With rVV10, we obtain for AuBr (gold(I) bromide) (Cmme) a volume per atom of 28.3 Å³ per atom. In experiments on AuBr (I41/amd), the volume is 27.85 Å³/atom (diffraction).

Calculations on NaSeTeTl (I2<sub>1</sub>2<sub>1</sub>2<sub>1</sub>) with PBEsol yield a volume per atom of 34.9 Å³ per atom.

With PBEsol, we obtain for ferroelectric lithium tantalate (uniaxial [0001] strain of +1.5%) a volume per atom of 10.6 Å³ per atom. In the lab, unstrained LiTaO3 (R3c) shows a volume of 10.56 Å³/atom (diffraction).

Calculations on Ruddlesden-Popper barium orthostannate (uniaxial [001] strain of +0.5%) with r²SCAN yield a volume per atom of 16.5 Å³ per atom. In the lab, unstrained Ba2SnO4 (I4/mmm) shows a volume of 16.17 Å³/atom (diffraction).

Calculations on ordered Cd<sub>0.5</sub>Zn<sub>0.5</sub>GeBi<sub>2</sub> (I-4) with r²SCAN yield a volume per atom of 33.2 Å³ per atom.

With PBEsol, we obtain for Ca3BAsO3 (P63/mmc) a volume per atom of 16.6 Å³ per atom.

Calculations on AlIn<sub>5</sub>N<sub>6</sub> (Pmm2) with PET-OMAD-S (machine-learned potential) yield a volume per atom of 14.6 Å³ per atom.

Calculations on Ag<sub>5</sub>AuCa<sub>3</sub>Mg<sub>3</sub> (Cm) with PBEsol yield a volume per atom of 21.9 Å³ per atom.

With LDA, we obtain for ordered In<sub>0.25</sub>Ga<sub>0.25</sub>Al<sub>0.5</sub>P<sub>0.5</sub>Sb<sub>0.5</sub> (P2) a volume per atom of 25.0 Å³ per atom.

With r²SCAN, we obtain for ordered Zn<sub>0.75</sub>Cd<sub>0.25</sub> (Pm-3m) a volume per atom of 16.3 Å³ per atom.

With MACE-MPA-0 (machine-learned potential), we obtain for BaCdPtSn<sub>2</sub> (Imm2) a volume per atom of 27.6 Å³ per atom.

With HSE06, we obtain for ZrTe<sub>2</sub> (zirconium ditelluride) (P2<sub>1</sub>/m) a volume per atom of 29.1 Å³ per atom.

With SCAN+rVV10, we obtain for Bi<sub>2</sub>SeTe<sub>2</sub> (C2/m) a volume per atom of 32.6 Å³ per atom.

Calculations on AlLaZn (C2/m) with MACE-MPA-0 (machine-learned potential) yield a volume per atom of 23.7 Å³ per atom.

With r²SCAN, we obtain for As<sub>2</sub>Sr (P2<sub>1</sub>/m) a volume per atom of 26.0 Å³ per atom.

Calculations on L10 CdPt with LDA yield a volume per atom of 16.1 Å³ per atom.

With r²SCAN, we obtain for Sc2Te3 (P21/m) a volume per atom of 30.7 Å³ per atom. As measured, Sc2Te3 (Fddd) has a volume of 29.41 Å³/atom (298 K, diffraction).

With r²SCAN, we obtain for CaNRh (P4<sub>2</sub>/mmc) a volume per atom of 16.1 Å³ per atom.

Calculations on K2HfF4BrCl (Cm) (at 6 GPa) with SevenNet-0 (machine-learned potential) yield a volume per atom of 18.1 Å³ per atom.

Calculations on Sc2InGaO6 (P-3m1) (-1% uniaxial strain along [0001]) with MACE-MPA-0 (machine-learned potential) yield a volume per atom of 12.5 Å³ per atom.

Calculations on Sc8Zr2ZnHg (I4/mmm) (-2% uniaxial strain along [110]) with HSE06 yield a volume per atom of 23.2 Å³ per atom.

With r2SCAN+D3(BJ), we obtain for Mo<sub>3</sub>S<sub>2</sub>Se<sub>6</sub>Ti (P3m1) (biaxial ε<sub>∥</sub> = -4.5%, (0001) plane) a volume per atom of 18.7 Å³ per atom.

With MS-PBEl, we obtain for HfN<sub>2</sub>Y (R-3m) a volume per atom of 12.9 Å³ per atom.

With AM05, we obtain for OsSi2 (Fm-3m) a volume per atom of 15.2 Å³ per atom.

With PET-OMat-S (machine-learned potential), we obtain for L12 Pt<sub>3</sub>Sn (Pm-3m) (biaxial ε<sub>∥</sub> = +2%, (001) plane) a volume per atom of 16.9 Å³ per atom. Experiment gives unstrained Pt3Sn (Pm-3m) a volume of 16.00 Å³/atom (diffraction).

Calculations on AgAlPd<sub>2</sub> (P4/mmm) with PBEsol yield a volume per atom of 14.7 Å³ per atom.

With rVV10, we obtain for YbOCl (ytterbium oxychloride) (R-3m) (under 4 GPa) a volume per atom of 17.5 Å³ per atom.

Calculations on A-lanthana with PET-MAD-S 1.6 (machine-learned potential) yield a volume per atom of 16.3 Å³ per atom. As measured, La2O3 (Ia-3) has a volume of 18.62 Å³/atom (diffraction).

Calculations on NbCu3 (I4/mmm) with OFR2 yield a volume per atom of 13.0 Å³ per atom.

Calculations on MgOY<sub>3</sub> (Pm-3m) with MACE-MPA-0 (machine-learned potential) yield a volume per atom of 22.8 Å³ per atom.

With PBEsol, we obtain for Cl<sub>5</sub>CuFr<sub>2</sub> (P4/mmm) a volume per atom of 32.6 Å³ per atom.

Calculations on Tl3H2F (Immm) (at 1.5 GPa) with r²SCAN yield a volume per atom of 19.2 Å³ per atom.